| formula | symmetry | case | theory | remark | result | observed |
|---|---|---|---|---|---|---|
| cubic MgAg2 | Fd-3m, cubic | - | DFT (PBEsol) | - | atomic volume 18.8 Å³/atom | - |
| orthorhombic Ga2SeS | Pmn2_1, orthorhombic | - | PBE+D3(BJ) | doubtful: it includes the strain energy of another functional's geometry | ΔEf -0.55 eV atom⁻¹ | - |
| rhombohedral In2TeS | R-3m, rhombohedral | - | DFT (r2SCAN) | - | atomic volume 26.2 Å³/atom | - |
| tetragonal CuGeO2 | P4/nmm, tetragonal | in the SnGeO2 lattice | r²SCAN+rVV10 | - | computed bandgap energy 0.00 eV | - |
| tetragonal HgBa2CdO4 | P4/mmm, tetragonal | in the HgBa2CuO4 lattice | DFT (PBEsol) | - | N(E) within ~0.2 eV of EF 0.256 states/eV per atom | - |
| tetragonal Ba2ZrTiO6 | P4/mmm, tetragonal | ε_[001] = +1.6%, uniaxial | DFT (PBEsol) | - | mean ε_trans -0.356 % | - |
| tetragonal Ba2ZrPbO6 | P4/mmm, tetragonal | (110) biaxial strain, ε = -0.5% | DFT (PBE) | doubtful | hole eff. mass (directional harmonic avg.) 1.195 m_0 | - |
| stibiocolumbite (SbNbO4) | - | (001) biaxial strain, ε = -1% | DFT (r2SCAN) | - | cell length a 5.511 Å; cell length b 4.884 Å; lattice constant c 11.97 Å; ρ_calc 5.744 g/cc; average nearest-neighbor distance ⟨dNN⟩ 1.920 Å; smallest first-neighbour distance of antimony 2.009 Å | SbNbO4 (Pna21): a = 5.557, b = 4.932, c = 11.795 Å (diffraction, on the paper's own axes); unstrained SbNbO4 (stibiocolumbite, Pna21): density 5.68 g/cm³ |
| rhombohedral ScInN2 | R-3m, rhombohedral | (0001) biaxial strain, ε = +2.4% | hybrid DFT (HSE06) | - | computed bandgap energy 3.06 eV | - |
| trigonal AlAgCu2 | P-3m1, trigonal | - | PET-OMat-S (machine-learned potential) | - | frequency of the lowest Γ-point optical mode (negative values denote imaginary frequencies) 67.55 1/cm | - |
| In | R-3m | - | DFT (PBE) | doubtful: the k-mesh, or the interpolation on it, may be too coarse | average nearest-neighbor distance ⟨dNN⟩ 3.239 Å; cell length a 3.608 Å; lattice constant c 7.442 Å; average of the 3 shortest interatomic distances from the In site 3.239 Å | - |
| In3Ga2Al3P8 | Cm | +1.5% biaxial strain in the (001) plane | PBE0@PBE | - | computed smallest direct gap 2.769 eV | - |
| cubic Ti4Al3Ru | Im-3m, cubic | - | DFT (r2SCAN) | - | magnetic moment per atom 0.33 μB per atom | - |
| rhombohedral Mg2ZrHfS6 | R3, rhombohedral | - | PET-OMat-S (machine-learned potential) | - | elastic modulus C44 29.04 GPa; Poisson's ratio νH in the Hill approximation 0.318; longitudinal wave velocity of the polycrystalline aggregate 5.300 km/s; transverse acoustic velocity vT in polycrystalline form 2.736 km/s; Debye temperature ΘD from the average sound velocity 329.6 K | - |
| monoclinic ScVCl8 | P2, monoclinic | - | SevenNet-l3i5+D3(BJ) (machine-learned potential) | - | Hill-averaged shear modulus GH 5.17 GPa; Young's modulus (Voigt–Reuss–Hill average) 13.48 GPa | - |
| tetragonal Hf4ZrC5 | I4/mmm, tetragonal | (001) biaxial strain, ε = +0.75% | PET-OMat-S (machine-learned potential) | - | E_strain 2.328 meV per atom; average in-plane stress (tensile positive) 3.878 GPa | - |